DFT results

compound & space group & system & method & remark & theoretical band gap [eV] & experiment \\
\hline
KGdS$_2$ & R$\bar{3}$m, #166 & (11$\bar{2}$0) slab, 4.0 Å film & HISS & - & 4.16 & KGdS2 (R-3m): optical gap = 3.76 eV (at room temperature, from photoluminescence excitation spectra, on an Eu-doped single crystal) \\
Sn3Si3N8 & Imm2 & - & evGW0@r²SCAN & - & 2.77 & - \\
TaPt & - & (110) film, about 9 Å thick ({11-22} on the underlying hexagonal axes), with Pd for the outermost Pt & HSE12 & - & 0.00 & - \\
Sc4Pt2AuAg & R-3m & - & DFT (r2SCAN) & - & 0.00 & - \\
GeSi$_2$ & Pmna, #53 & (001) slab, 11.0 Å film, hydrogen-capped & hybrid DFT (HSE06) & - & 1.61 & - \\
Cr2Pd2C & - & (10-11) film, about 7 Å thick (on the ordered crystal's own axes), with Fe for the outermost Cr & DFT-PBEsol & - & 0.00 & - \\
Ag2CuSnSe4 & I-42m & (100) surface, 14.2 Å film & hybrid DFT (HSE06) & - & 0.00 & - \\
In5P4Sb & Cm & (010) surface, 6.4 Å film & hybrid DFT (HSE06) & - & 1.09 & - \\
La3RhNi2Sn3 & P-62m & (10-10) surface, 19.2 Å film & DFT-PBEsol & - & 0.00 & - \\
Rh$_3$Sn & Pm$\bar{3}$m, #221 & (111) slab, 11.3 Å film & WC & - & 0.00 & - \\
BaIn & Cmcm, #63 & (001) slab, 11.0 Å film & DFT-PBEsol & - & 0.00 & - \\
Zn$_2$In$_2$GaGe & P1, #1 & - & hybrid DFT (HSE06) & - & 0.00 & - \\
Ba$_2$CaUO$_6$ & P2$_1$/c, #14 & (010) slab, 6.1 Å film & hybrid DFT (HSE06) & - & 3.38 & - \\
Rb$_3$K$_2$AgSb$_2$ & R$\bar{3}$m, #166 & - & hybrid DFT (HSE06) & - & 1.34 & - \\
TaCuZn2 & P4/mmm & - & DFT (r2SCAN) & - & 0.00 & - \\
ZrTi$_2$GeO$_8$ & Cmm2, #35 & (100) slab, 9.7 Å film & DFT (r2SCAN) & - & 1.70 & - \\
ordered Hf$_{0.5}$Zr$_{0.5}$Se$_2$ & P2/m, #10 & - & HSE06+D3(BJ) & - & 0.64 & - \\
Pd$_2$Pt & P$\bar{1}$, #2 & - & hybrid DFT (HSE06) & - & 0.00 & - \\
Mg$_2$La$_2$Sb$_2$O & I4/mmm, #139 & - & DFT (LDA) & - & 0.00 & - \\
CaWO$_4$ & I4$_1$/a, #88 & (101) slab, 9.5 Å film & hybrid DFT (HSE06) & - & 6.05 & - \\
ScAgF4 & P21/c & (010) surface, 12.9 Å film & HISS & - & 5.22 & - \\
Sc$_3$HfZr$_2$Ir$_6$ & Cmmm, #65 & - & DFT (LDA) & - & 0.00 & - \\
ScMoO2 & R-3m & (11-20) surface, 7.6 Å film & DFT (r2SCAN) & - & 0.00 & - \\
TlCu3Se2 & - & (100) film, about 14 Å thick, with Te for the outermost Se & DFT-PBEsol & - & 0.00 & - \\
YGa$_3$As$_4$ & Pmm2, #25 & - & DFT-PBEsol & - & 0.29 & - \\
Nb$_8$Co & I4/mmm, #139 & (100) slab, 9.6 Å film & hybrid DFT (HSE06) & - & 0.00 & - \\
HfNb$_2$C$_3$ & P$\bar{3}$m1, #164 & (10$\bar{1}$0) slab, 5.5 Å film & hybrid DFT (HSE06) & - & 0.00 & - \\
NbV2Ga3F18 & P-1 & - & DFT (r2SCAN) & - & 0.66 & - \\
SrRhZnIn & R3m, #160 & (11$\bar{2}$0) slab, 4.4 Å film & DFT-PBEsol & - & 0.00 & - \\
Ti$_3$Fe$_2$Al & P4/mmm, #123 & - & MS0 & - & 0.00 & - \\
Ag2SnFCl5 & I4mm & - & DFT (r2SCAN) & doubtful: it relaxed to a cell whose proportions differ from the given one's by over 8% & 1.51 & - \\
SrCaGe & P$\bar{6}$2m, #189 & (10$\bar{1}$0) slab, 13.9 Å film & hybrid DFT (HSE06) & - & 0.00 & - \\